Calculated properties

Task: estimate the DFT (r2SCAN) result for Ta₅PbGe₆ (space group Cmmm, no. 65).
Answer: atomic volume 19.0 Å³ per atom

Q: What does MACE-MPA-0 (machine-learned potential) give for Al₂Fe₅V (space group R-3m, no. 166)?
A: The Voigt–Reuss–Hill shear modulus is 100.8 GPa, the Young's modulus (Voigt–Reuss–Hill average) is 257.4 GPa, the C11 is 346.7 GPa, the C12 is 128.8 GPa, the C13 is 107.0 GPa and the C33 is 351.6 GPa.

Task: estimate the TM result for C₈Br₈O₂Te₂ (space group P-1, no. 2) (remark: doubtful).
Answer: directional harmonic mean hole mass ⟨1/m_h*⟩⁻¹ 4.477 mₑ

Q: What does PET-OMat-S (machine-learned potential) give for AlCuSe₂ (space group P4₂/m, no. 84)?
A: The Voigt–Reuss–Hill shear modulus is 5.71 GPa, the Young's modulus (Voigt–Reuss–Hill average) is 14.70 GPa, the C11 is 18.71 GPa, the C12 is 6.94 GPa, the C13 is 2.77 GPa and the C33 is 46.10 GPa.

Q: What does PET-OMat-S (machine-learned potential) give for TlSe-type GaInSe₂ (ε_biax = +3.6% in the (001) plane, all other strains zero)?
A: The strain-induced change in total energy is 9.550 meV/atom and the avg. in-plane stress (+ = tension) is 1.445 GPa.

Q: What does WC give for Ni₂SiO₄ (space group Fd-3m, no. 227) (uniaxial [111] strain of -1%)?
A: The largest atomic spin magnetic moment is 1.560 μB.
Measurements on unstrained Ni2SiO4 (Pnma) find an ordered moment of 2.03 μB (for Ni, 2 K, neutron powder diffraction).

Task: estimate the HSE06+BSE result for LaYO3 (space group P-6m2) (-0.8% biaxial strain in the (0001) plane).
Answer: RI at 589 nm (incl. excitons) 1.934

Task: estimate the DFT (r2SCAN) result for CoMo (space group Pm-3m, no. 221) (remark: not the ground state).
Answer: density ρ 9.558 g/cm3, mean NN distance 2.595 Å, a-axis lattice constant 2.997 Å and mean bond length between the Mo site and its 8 nearest neighbours 2.595 Å

Task: estimate the DFT (r2SCAN) result for V5Ru4Co (space group P4/mmm) (-2.25% biaxial strain in the (001) plane).
Answer: a-axis lattice constant 2.926 Å, lattice constant c 15.18 Å, density ρ 9.170 g/cm3, mean NN distance 2.550 Å, d_min(Co–first shell) 2.504 Å and largest Co–ligand distance in the first coordination shell 2.950 Å

Q: What does HSE12 give for PuNTe (space group P4/nmm, no. 129) (ε_biax = +1% in the (001) plane)?
A: The largest atomic spin magnetic moment is 3.669 μB.

Q: What does DFT (PBEsol) give for Cd₂HgSSe₂ (space group Imm2, no. 44)?
A: The ΔE_f is -0.45 eV atom⁻¹.

Q: What does SevenNet-0 (machine-learned potential) give for MgSnPbSe₃ (space group P2₁/m, no. 11) (remark: without LO-TO splitting)?
A: The maximum zone-center phonon frequency (no LO-TO splitting) is 253 cm-1.

Task: estimate the rVV10 result for Cr₂TiS₆ (space group C2/m, no. 12) (uniaxial [010] strain of -0.75%).
Answer: calculated energy band gap 0.00 eV

Q: What does DFT (PBEsol) give for AuHf₄GeC₂ (space group P-6m2, no. 187) (ε_biax = +3% in the (0001) plane)?
A: The atomic volume is 16.4 Å³ per atom.

Q: What does DFT (r2SCAN) give for TaNb2Ni2Al7 (space group Cm)?
A: The a-axis lattice constant is 13.54 Å, the lattice parameter b is 5.394 Å, the lattice constant c is 4.939 Å, the density ρ is 6.213 g/cm3, the mean NN distance is 2.649 Å and the β angle of the conventional unit cell is 94.09 degrees.

Q: What does SOGGA give for RbF (space group R3m, no. 160) (remark: doubtful)?
A: The directional harmonic mean hole mass ⟨1/m_h*⟩⁻¹ is 3.828 mₑ.

Task: estimate the hybrid DFT (HSE06) result for Al₇GaP₂As₆ (space group Pm, no. 6) (remark: doubtful).
Answer: CBM effective mass 0.32 mₑ

Task: estimate the WC result for Sr2TaZrO6 (space group R-3) (on the lattice of Ca2TaZrO6).
Answer: calculated energy band gap 0.00 eV

Q: What does r2SCAN+D4 give for AgBC₄N₄ (space group P-43m, no. 215) (remark: doubtful)?
A: The directional harmonic mean hole mass ⟨1/m_h*⟩⁻¹ is 4.447 mₑ.

Q: What does DFT (r2SCAN) give for Pt₇Ni₂ (space group Fmmm, no. 69) (remark: doubtful: the result may have an error that comes from the set-up or the analysis)?
A: The Voigt–Reuss–Hill shear modulus is 60.91 GPa and the Young's modulus (Voigt–Reuss–Hill average) is 169.1 GPa.

Task: estimate the PET-OMat-S (machine-learned potential) result for In₇P₂As₃Sb₂ (space group R3m, no. 160) (uniaxial [0001] strain of +1%).
Answer: atomic volume 30.8 Å³ per atom

Task: estimate the HSE12s result for Ru₂FeNb₃Ti₆ (space group Cmmm, no. 65) (remark: doubtful: a missing or small moment may come from starting with too little spin, or none).
Answer: density of states N(E) averaged over approximately E_F ± 0.4 eV 0.664 states/eV per atom

Task: estimate the DFT (PBEsol) result for Ni₂LuSi₃ (space group I4/mmm, no. 139).
Answer: atomic volume 14.4 Å³ per atom

Q: What does DFT (r2SCAN) give for TlRh₇ (space group Fm-3m, no. 225)?
A: The density ρ is 13.15 g/cm3, the mean NN distance is 2.743 Å, the a-axis lattice constant is 7.758 Å and the mean bond length between the Tl site and its 12 nearest neighbours is 2.743 Å.